Computed values

monoclinic ordered InAl₀.₅Ga₀.₅MgO₄ [Pm, no. 6], +3% [001] uniaxial strain, lateral dimensions fixed; SevenNet-l3i5 (machine-learned potential); energy relative to the unstrained cell 7.376 meV/atom; uniaxial stress, positive in tension 6.537 GPa
trigonal In₅AlP₅As [P3m1, no. 156], [1-100] axis strained uniaxially by +0.8%; HSE03; computed smallest direct gap 1.109 eV
black arsenic, at a pressure of 0.5 GPa; PBE+D3(BJ); lattice constant a 3.744 Å; lattice constant b 10.79 Å; lattice constant c 4.231 Å; density 5.823 g/cm³; mean distance to the nearest neighbour 2.492 Å; shortest distance from As to its first shell of neighbours 2.492 Å [measured: As (Cmce): a = 3.65, b = 11, c = 4.47 Å (diffraction, on the paper's own axes); As (arsenolamprite (orthorhombic, black phosphorus type), Cmce) at ambient pressure: density = 5.577 g/cm³ (calculated from X-ray cell, natural mineral)]
trigonal Al₂Cu [P-3m1, no. 164], (11-20) in-plane biaxial strain of +1.5%; PBEsol; lowest optical phonon at the zone centre (negative if imaginary) 151.2 cm⁻¹
Ba3ZrSn2O9 [Cmmm], -0.75% biaxial strain in the (001) plane; PBE; longest distance from Ba to its first shell of neighbours 2.985 Å; strain normal to the (001) plane 0.465 %
hexagonal MnRu₃B₂C₂ [P-6m2, no. 187]; LDA; density 9.088 g/cm³; mean distance to the nearest neighbour 1.955 Å; lattice constant a 3.197 Å; lattice constant c 8.337 Å; mean distance from the Ru site to its 6 nearest neighbours 2.159 Å
cubic NiAg₃ [Pm-3m, no. 221]; PBEsol; mean Fermi velocity 4.459 10⁵ m/s
GaAl6P7 [R3m]; revPBE; volume 21.3 Å³ per atom
rhombohedral InGaO₃ [R3c, no. 161], keeping the BiGaO₃ lattice; MACE-MPA-0 (machine-learned potential); elastic constant C44 19.62 GPa; Poisson's ratio (Hill average) 0.313; longitudinal speed of sound in a polycrystal 4.367 km/s; transverse speed of sound in a polycrystal 2.277 km/s; elastic Debye temperature 325.6 K
tetragonal ZnGeTe₂ [P4/mmm, no. 123]; r2SCAN; energy of formation -0.12 eV per atom
Na2YV5O15 [Cmmm]; PBE+U; largest spin moment on one atom 0.000 μB
orthorhombic Co₂Cu₂Al [Imm2, no. 44], [100] axis strained uniaxially by -1%; EAM (force field) (remark: doubtful: it relaxed to a cell whose proportions differ from the given one's by over 8%); volume 12.4 Å³ per atom
MnCoP [P-62m], -1.2% biaxial strain in the (0001) plane; PBE; computed band gap 0.00 eV
tetragonal Zr₃GeO₈ [I-42m, no. 121]; LDA; computed band gap 4.00 eV
omeiite (OsAs2) [Pnnm], +0.5% biaxial strain in the (010) plane; MACE-MPA-0 (machine-learned potential); lowest optical phonon at the zone centre (negative if imaginary) 115.7 cm⁻¹
trigonal Zn₂MgBr₆ [P-3m1, no. 164]; PBE; mean electron mass 0.34 electron masses
Cu2S [Pn-3m], -1.5% biaxial strain in the (001) plane; PBEsol; volume 19.5 Å³ per atom [measured: unstrained Cu2S (P43212): volume = 15.02 Å³/atom (diffraction)]
tetragonal Mg₂In₃As₃ [P4mm, no. 99]; LDA (remark: doubtful); density of states within about 0.2 eV of the Fermi level 0.363 states/eV per atom
trigonal Hf₄Ti₂CN₅ [P-3m1, no. 164]; PBEsol; volume 10.9 Å³ per atom
ordered Sn₀.₅Ge₀.₅Se₀.₅Te₀.₅, nanosheet, +1.6% in-plane uniaxial strain perpendicular to the shortest lattice vector; rSCAN (remark: doubtful); ionization potential 4.02 eV
rutile HfO2 [P42/mnm], +2% biaxial strain in the (001) plane, other dimensions held; PBE; mean distance to the nearest neighbour 2.110 Å; shortest distance from O to its first shell of neighbours 2.110 Å; longest distance from O to its first shell of neighbours 2.144 Å
C15 ZrV₂ [Fd-3m, no. 227]; PBE; volume 16.6 Å³ per atom [measured: volume = 17.15 Å³/atom (diffraction)]
rhombohedral PbSc₂B₂S₇ [R32, no. 155]; PBE; volume 30.2 Å³ per atom
TaAs [P63/mmc]; PBEsol; density of states within about 0.2 eV of the Fermi level 0.325 states/eV per atom